Q: What does PBEsol give for ScCuS2 in P3m1?
A: The total (electronic + ionic) dielectric constant is 20.0.

Q: What does PBEsol give for ceria (CeO2) in Fm-3m, no. 225?
A: The total (electronic + ionic) dielectric constant is 28.7.
In experiments on it, the static permittivity is 23 (microwave dielectric resonator).

Q: What does PBEsol give for orthorhombic AlGaB2N4 in Amm2, no. 38 (+2% strain along the [001] axis, no transverse cell relaxation)?
A: The total (electronic + ionic) dielectric constant is 10.7.

Q: What does PBEsol give for tetragonal HfZrO4 in P4/mmm, no. 123?
A: The total (electronic + ionic) dielectric constant is 36.8.
In experiments on Hf0.5Zr0.5O2 (orthorhombic Pca2_1 (ferroelectric), Pca21), the static permittivity is 32 (film, 10 nm, 300 K, capacitance-electric field measurement).

Q: What does r2SCAN give for tetragonal ThO2 in I41/amd, no. 141?
A: The total (electronic + ionic) dielectric constant is 12.7.
In the lab, ThO2 (Fm-3m) shows a static permittivity of 18.6 (bulk material).

Q: What does PBE+D3(BJ) give for HAlO2 in Cmc21 (-0.8% biaxial strain in the (010) plane)?
A: The total (electronic + ionic) dielectric constant is 7.6.

Task: estimate the PBEsol result for monoclinic YInAl2N4 in C2/m, no. 12.
Answer: total (electronic + ionic) dielectric constant 30.9

Task: estimate the PBEsol result for monoclinic ScAl5N6 in C2/m, no. 12.
Answer: total (electronic + ionic) dielectric constant 23.6

Task: estimate the PBE result for orthorhombic CaSrTi2O6 in Amm2, no. 38.
Answer: total (electronic + ionic) dielectric constant 65.3
In the lab, Sr0.5Ca0.5TiO3 (alloy) shows a static permittivity of 236 (ceramic, at 1.2 GHz).

Task: estimate the PBE result for tetragonal PbClBr in P4/nmm, no. 129.
Answer: total (electronic + ionic) dielectric constant 45.6

Q: What does PBEsol give for tetragonal AlTaO4 in I41md, no. 109?
A: The total (electronic + ionic) dielectric constant is 29.8.

Task: estimate the PBEsol result for trigonal Ga2O3 in P3121, no. 152.
Answer: total (electronic + ionic) dielectric constant 10.7
Measurements on Ga2O3 (β, monoclinic, C2/m) find a static permittivity of 10.

Task: estimate the PBEsol result for rhombohedral Li8PtO6 in R-3, no. 148 (under 2.5 GPa).
Answer: total (electronic + ionic) dielectric constant 9.7

Q: What does PBE give for rock-salt MgSe in Fm-3m (+0.75% uniaxial strain along [110])?
A: The total (electronic + ionic) dielectric constant is 20.2.

Task: estimate the PBE result for orthorhombic Pb2ZrTiO6 in Amm2, no. 38.
Answer: total (electronic + ionic) dielectric constant 131.8
When PbZr0.5Ti0.5O3 (alloy) is measured, the static permittivity is 625 (bulk ceramic).

Q: What does PBE give for orthorhombic BC2N in Pmm2, no. 25 (under biaxial strain of -2.25% in the (100) plane)?
A: The total (electronic + ionic) dielectric constant is 6.7.

Q: What does PBEsol give for trigonal Zn2SSe in P3m1, no. 156 (under biaxial strain of +2.4% in the (0001) plane)?
A: The total (electronic + ionic) dielectric constant is 10.2.

Task: estimate the PBE result for 2H-AgGaO2 in P63/mmc, no. 194.
Answer: total (electronic + ionic) dielectric constant 11.5

Task: estimate the PBE result for rhombohedral MgZnO2 in R-3m, no. 166 (under biaxial strain of +1% in the (0001) plane).
Answer: total (electronic + ionic) dielectric constant 19.6

Q: What does PBE give for matlockite-type BaFBr in P4/nmm?
A: The total (electronic + ionic) dielectric constant is 10.2.

Task: estimate the PBE result for tetragonal Na4Cl3Br in I4/mmm, no. 139 (under biaxial strain of +0.75% in the (100) plane).
Answer: total (electronic + ionic) dielectric constant 7.3

Q: What does PBEsol give for trigonal InScN2 in P3m1, no. 156?
A: The total (electronic + ionic) dielectric constant is 13.0.

Task: estimate the PBE+D3(BJ) result for WS2 in P63/mmc (+3% biaxial strain in the (0001) plane, other dimensions held).
Answer: total (electronic + ionic) dielectric constant 11.9

Task: estimate the PBEsol result for half-Heusler TiCoAs in F-43m, no. 216 (under 10 GPa).
Answer: total (electronic + ionic) dielectric constant 27.4

Task: estimate the LDA result for GeSiO4 in Cmmm (+3% biaxial strain in the (001) plane).
Answer: total (electronic + ionic) dielectric constant 14.8

Task: estimate the r2SCAN result for tetragonal AlGaN2 in P4/mmm, no. 123 (+1% strain along the [110] axis, no transverse cell relaxation).
Answer: total (electronic + ionic) dielectric constant 31.5

Q: What does PBE+D3(BJ) give for hexagonal GeSiC2 in P-6m2, no. 187 (under biaxial strain of +1.5% in the (0001) plane)?
A: The total (electronic + ionic) dielectric constant is 15.8.

Task: estimate the PBE result for Hf5SiN8 in F-43m (remark: doubtful).
Answer: total (electronic + ionic) dielectric constant 79.5

Task: estimate the PBEsol result for BeZnSeTe in R3m (remark: doubtful).
Answer: total (electronic + ionic) dielectric constant 10.2

Task: estimate the PBE+D3(BJ) result for zinc blende BeSe in F-43m, no. 216 (ε_[111] = -2.4%, uniaxial).
Answer: total (electronic + ionic) dielectric constant 7.6

Q: What does r2SCAN+D3(BJ)-ATM give for w-BN in P63mc, no. 186 (under biaxial strain of +1.6% in the (10-10) plane, other dimensions fixed)?
A: The total (electronic + ionic) dielectric constant is 7.0.
As measured, unstrained BN (phase not stated) has a static permittivity of 7.1 (298 K, from infrared measurement).

Task: estimate the PBEsol result for trigonal HgBe3S2Se2 in P3m1, no. 156.
Answer: total (electronic + ionic) dielectric constant 10.1